DFT results

At the DFT-PBE level, Sc2Fe3In9 (space group Ama2) shows a cell volume per atom of 21 A^3/atom.
At the PET-MAD-S 1.6 (machine-learned potential) level, ZnTiBr6 (space group R-3) shows a cell volume per atom of 26 A^3/atom.
According to EAM (force field), Fe2PtNi5 (space group Pmmm) (-2% (001) biaxial strain) has a cell volume per atom of 11 A^3/atom.
According to optB86b-vdW, Hf2Sn2PI (space group P4mm) has a cell volume per atom of 22 A^3/atom.
At the DFT-PBE level, AuAg8In2Sb (space group Amm2) (+1.6% (001) biaxial strain) shows a cell volume per atom of 20 A^3/atom.
In experiments on CuBr (P63mc), the volume is 23.77 Å³/atom (diffraction). According to SevenNet-l3i5+D3(BJ) (machine-learned potential), β-CuBr has a cell volume per atom of 22 A^3/atom.
At the PET-MAD-S 1.6 (machine-learned potential) level, PdNiGe2 (space group Pmc21) (-4.5% (001) biaxial strain) shows a cell volume per atom of 14 A^3/atom.
According to DFT (r2SCAN), Sc3GaAl2N6 (space group Cm) has a cell volume per atom of 13 A^3/atom.
At the PBE+U level, KV6O15F (space group Amm2) shows a cell volume per atom of 12 A^3/atom.
At the DFT-PBEsol level, Ta3VO10 (space group Pm) (+0.8% (001) biaxial strain) (remark: doubtful: the cells may differ in a second way, such as a distortion that only some of them made, so their differences needn't come from the stated change) shows a cell volume per atom of 13 A^3/atom.
In experiments on NaH (Fm-3m), the volume is 14.53 Å³/atom (diffraction). At the DFT (LDA) level, NaH (space group Fm-3m) shows a cell volume per atom of 13 A^3/atom.
At the vdW-DF-cx level, CuSn3O4 (space group P4mm) (+1% (001) biaxial strain) shows a cell volume per atom of 17 A^3/atom.
According to DFT-PBEsol, Mn3PtTe4 (space group C2/m) (no spin) has a cell volume per atom of 18 A^3/atom.
According to DFT (LDA), Hf3Zr3C2N2 (space group Pm) (-0.8% (010) biaxial strain) has a cell volume per atom of 14 A^3/atom.
At the DFT-PBEsol level, Zr4AlN3 (space group P63/mmc) (P = 7.5 GPa) shows a cell volume per atom of 13 A^3/atom.
According to DFT-PBE, CuAl3 (space group I4/mmm) has a cell volume per atom of 15 A^3/atom.
At the PET-OMat-S+D3(BJ) (machine-learned potential) level, Bi2TeSe (space group P3m1) (-1% (0001) biaxial strain) shows a cell volume per atom of 31 A^3/atom.
At the BLYP level, Na4RuPtSb4 (space group C2/m) (+2.25% uniaxial strain along [010]) shows a cell volume per atom of 28 A^3/atom.
According to DFT-PBE, MnFePd2 (space group P4/mmm) (remark: not the ground state) has a cell volume per atom of 14 A^3/atom.
At the DFT-PBEsol level, Ta2W2CN3 (space group Imm2) shows a cell volume per atom of 10 A^3/atom.
At the PET-MAD-S 1.6 (machine-learned potential) level, TaNbO5 (space group P21/m) (-1.5% (001) biaxial strain) shows a cell volume per atom of 14 A^3/atom.
In experiments on unstrained Sb2SeTe2 (R-3m), the volume is 30.32 Å³/atom (302 K, diffraction). At the DFT (LDA) level, tetradymite-type Sb2SeTe2 (space group R-3m) (uniaxial [0001] strain of +1.2%) shows a cell volume per atom of 29 A^3/atom.
According to SevenNet-0 (machine-learned potential), NbIrCoAl (space group P4mm) has a cell volume per atom of 14 A^3/atom.
According to DFT-PBE, PdIrGe (space group P4/nmm) has a cell volume per atom of 16 A^3/atom.
At the PET-MAD-S 1.6 (machine-learned potential) level, Sc2In2AlGaN6 (space group Pm) (+1% (010) biaxial strain) shows a cell volume per atom of 11 A^3/atom.
According to DFT-PBE, MgCdZn2O4 (space group Cm) (+2% biaxial strain in the (001) plane) has a cell volume per atom of 14 A^3/atom.
When Mg2SiO4 (Imma) is measured, the volume is 9.62 Å³/atom (diffraction). According to PET-OMAD-S (machine-learned potential), wadsleyite (Mg2SiO4) (space group Imma) has a cell volume per atom of 10 A^3/atom.
At the DFT-PBEsol level, Ag2GaAlO4 (space group C2/m) shows a cell volume per atom of 11 A^3/atom.
According to SevenNet-0 (machine-learned potential), RbCdBr3 (space group P63/mmc) has a cell volume per atom of 35 A^3/atom.
According to DFT-PBE, Sr2GeTe3 (space group P-3m1) has a cell volume per atom of 34 A^3/atom.
At the MACE-MPA-0 (machine-learned potential) level, Y2Ti2O3S3 (space group P-4m2) shows a cell volume per atom of 18 A^3/atom.
According to PET-OMat-S (machine-learned potential), CoZnO2 (space group P3m1) (-0.75% (0001) biaxial strain) (remark: not the ground state) has a cell volume per atom of 12 A^3/atom.